Q: What does r²SCAN give for Rh3SiB (space group P21/m) (remark: metallic, and in good metals electrons carry most of the heat)?
A: The bulk over shear modulus is 3.64, the longitudinal sound speed is 5.81 km/s, the transverse sound speed is 2.61 km/s, the mean sound speed is 2.94 km/s, the Debye temperature is 382 K and the minimum lattice thermal conductivity is 1.2 W/(m K).

Q: What does r2SCAN+rVV10 shifted to the HSE06 gap give for C4H4Li2O6 (space group P21/c)?
A: The refractive index at 589 nm (at 34° from a) is 1.52, the refractive index at 589 nm (at 35° from c) is 1.62 and the refractive index at 589 nm (along b) is 1.69.

Task: estimate the r2SCAN+rVV10 result for triclinic TlUH2Br8 (space group P-1).
Answer: distance to the next valence band of its spin 0.34 eV and distance to the valence top of the other spin 0.32 eV

Task: estimate the r2SCAN+rVV10 result for orthorhombic Na2Ge2Se5 (space group Pna2_1).
Answer: volume 26.3 Å³/atom
As measured, it has a volume of 26.54 Å³/atom (293 K, diffraction).

Task: estimate the r²SCAN result for monoclinic Pd8SbSe2 (space group C2/m).
Answer: states at the Fermi level per eV per atom of its element (Pd 4d) 0.34, states at the Fermi level per eV per atom of its element (Sb 5s) 0.098, states at the Fermi level per eV per atom of its element (Sb 5p) 0.34 and states at the Fermi level per eV per atom of its element (Se 4p) 0.48

Q: What does r²SCAN give for Ag3Au2Zn3 (space group Pmmm)?
A: The states at the Fermi level per eV per atom of its element (Ag 4d) is 0.040, the states at the Fermi level per eV per atom of its element (Au 5d) is 0.063 and the states at the Fermi level per eV per atom of its element (Zn 3d) is 0.005.

Task: estimate the r²SCAN result for orthorhombic Cu7Ag (space group Cmmm).
Answer: shear modulus 46.0 GPa, Young's modulus 125 GPa, Poisson ratio 0.36, density 9.40 g/cm³, hydrostatic bulk modulus 152 GPa and universal anisotropy index 2.8

Q: What does r²SCAN give for tetragonal La2RuInC (space group P4/mmm)?
A: The mean Bader basin volume (La) is 22.9 Å³, the mean Bader basin volume (Ru) is 24.6 Å³, the mean Bader basin volume (In) is 32.5 Å³ and the mean Bader basin volume (C) is 13.2 Å³.